{"compound": "Hf₄RuRh₃", "space_group": "I4/mmm, #139", "method": "DFT (r2SCAN)", "D(E) averaged from about 0.4 eV below to about 0.4 eV above EF [states/eV per atom]": 0.728}
{"compound": "AlBN₂(112̄0) slab", "space_group": "R3m, #160", "system": "film thickness 4.3 Å", "method": "vdW-DF-cx", "E_vac − E_VBM [eV]": 4.83}
{"compound": "MoFe₄(110) slab", "space_group": "I4/m, #87", "system": "film thickness 13.5 Å", "method": "DFT-PBEsol", "magnetic moment per atom [Bohr magnetons per atom]": 1.72}
{"compound": "lithium aluminum selenide (LiAlSe₂)", "space_group": "Pna2₁, #33", "system": "neutral point defect V_Se (site 2 of 2), 32-atom supercell", "experimental value": "undoped LiAlSe2 (Pna21): band gap = 3.6 eV (powder, optical band gap)", "method": "DD-r2SCANH", "theoretical widest band gap in the vicinity of the Fermi level [eV]": 4.166, "theoretical electronic gap between occupied and empty levels [eV]": 4.166}
{"compound": "IrRh3P8", "space_group": "P1", "method": "evGW0@r2SCAN", "50th-percentile optical transition energy [eV]": 4.380}
{"compound": "Al₅As₃Sb₂", "space_group": "R3m, #160", "method": "DFT (r2SCAN)", "remark": "doubtful", "electron band mass [m_0]": 0.13}
{"compound": "Fe₅Pt₂Pd₂Ni(110) slab", "space_group": "P4mm, #99", "system": "film thickness 5.6 Å", "method": "DFT (r2SCAN)", "D(E) averaged from about 0.2 eV below to about 0.2 eV above EF [states/eV per atom]": 0.710, "highest spin moment of any atom [μB]": 3.481}
{"compound": "rhombohedral perovskite LaNiO₃", "system": "point defect Br_O, 1 out of 24", "method": "PBEsol+DMFT", "remark": "doubtful: the cells may differ in a second way, such as a distortion that only some of them made, so their differences needn't come from the stated change", "max. long-lived d moment (PM state) [μB]": 1.172, "largest instantaneous d-electron local moment [μB]": 1.562}
{"compound": "Li2SrSe2", "space_group": "P-3m1", "system": "(11-20) surface, 12.9 Å film", "method": "DFT-PBEsol", "E_vac − E_VBM [eV]": 4.83}
{"compound": "Cs₂AgCuBr₅Cl", "space_group": "I4mm, #107", "method": "DFT (LDA)", "remark": "doubtful: the gap is so narrow that the bands may be crossed or inverted", "theoretical energy gap [eV]": 0.14}
{"compound": "CsVSe3", "space_group": "C2221", "system": "(110) surface, 19.4 Å film", "method": "DFT (r2SCAN)", "surface energy [J/m^2]": 0.15}
{"compound": "K2MgGeS4", "space_group": "I-42m", "system": "(100) surface, 7.6 Å film", "method": "DFT-PBEsol", "E_vac − E_VBM [eV]": 6.23}
{"compound": "MgBeSe₂(010) slab", "space_group": "Cm, #8", "system": "film thickness 3.8 Å", "method": "HISS", "theoretical smallest direct gap [eV]": 4.672}
{"compound": "Ge₂SnF₈", "space_group": "C2/m, #12", "system": "point defect H_F (site 3 of 3), 1 out of 24", "method": "SevenNet-0 (machine-learned potential)", "remark": "doubtful: it includes the strain energy of another functional's geometry", "energy of substitution [eV]": 3.61}
{"compound": "GaAlP2", "space_group": "R-3m", "system": "(11-20) surface, 9.6 Å film", "method": "DFT (r2SCAN)", "E_vac − E_VBM [eV]": 5.34}
{"compound": "Ta₃Ti₂V₂C₇", "space_group": "R3̄m, #166", "system": "point defect Ge_C (next to 3 Ta and 3 Ti), dopant: Ge, 14.3%", "method": "DFT (r2SCAN)", "D(E) averaged from about 0.4 eV below to about 0.4 eV above EF [states/eV per atom]": 0.413}
{"compound": "Sn₂Ge₃S₂Se₃", "space_group": "Cm, #8", "system": "point defect Li_Ge (site 1 of 3), 1 out of 9", "method": "DFT-PBEsol", "energy of substitution [eV]": -1.64}
{"compound": "Hf₂RuAl₃", "space_group": "R3̄m, #166", "system": "neutral point defect V_Hf, 24-atom supercell", "method": "hybrid DFT (HSE06)", "D(E) averaged from about 0.4 eV below to about 0.4 eV above EF [states/eV per atom]": 0.492}
{"compound": "BaPdCuGa", "space_group": "R3m", "method": "MACE-MPA-0 (machine-learned potential)", "remark": "without LO-TO splitting", "maximum zone-center phonon frequency (no LO-TO splitting) [cm-1]": 175}
{"compound": "Co3Cu3Al8", "space_group": "P-1", "system": "neutral Cu vacancy (10-fold site), 28-atom cell", "method": "hybrid DFT (HSE06)", "D(E) averaged from about 0.4 eV below to about 0.4 eV above EF [states/eV per atom]": 0.248}
{"compound": "Y2ScGaN4", "space_group": "C2/m", "method": "DD-r2SCANH", "theoretical widest band gap in the vicinity of the Fermi level [eV]": 1.707, "theoretical electronic gap between occupied and empty levels [eV]": 1.707}
{"compound": "CeRh₂Ge₂", "space_group": "I4/mmm, #139", "method": "HISS", "D(E) averaged from about 0.2 eV below to about 0.2 eV above EF [states/eV per atom]": 0.314}
{"compound": "Ti₂Te₃(010) slab", "space_group": "C2/m, #12", "system": "film thickness 7.5 Å", "method": "HSE12s", "CBM depth below vacuum [eV]": 4.17}
{"compound": "Ni₇Sn", "space_group": "P6̄m2, #187", "method": "hybrid DFT (HSE06)", "D(E) averaged from about 0.4 eV below to about 0.4 eV above EF [states/eV per atom]": 0.292, "spin polarization near the Fermi level [%]": -14.11, "highest spin moment of any atom [μB]": 0.978}